Simulation summary

According to r2SCAN, tetragonal Ti5Co4Ni in P4/mmm, no. 123 (remark: metallic, and in good metals electrons carry most of the heat) has a Pugh's ratio B/G of 2.07, a v_l of 6.33 km s⁻¹, a transverse wave speed c_T of 3.43 km s⁻¹, a Debye-averaged speed of sound of 3.83 km s⁻¹, a Debye temperature T_D of 480 K and a minimum lattice contribution to the thermal conductivity of 1.3 W/(m·K).
According to r2SCAN, trigonal NaNpTaO6 in P-31c, no. 163 has a formation energy relative to the convex hull of 81 meV atom⁻¹, a cohesive energy E_c of 6.25 eV per atom, a D_calc of 6.93 g/cm^3 and a ΔE_f with SOC of -2.895 eV per atom.
At the r2SCAN level, hexagonal LaAuGe in P6_3/mmc, no. 194 shows a V/N of 24.0 Å³/atom. In the lab, LaAuGe (P63mc) shows a volume of 23.45 Å³/atom (diffraction).
At the r2SCAN level, cubic Pd3Se4 in Fd-3m, no. 227 shows a density of electronic states at ε_F of 0.46 per eV per atom.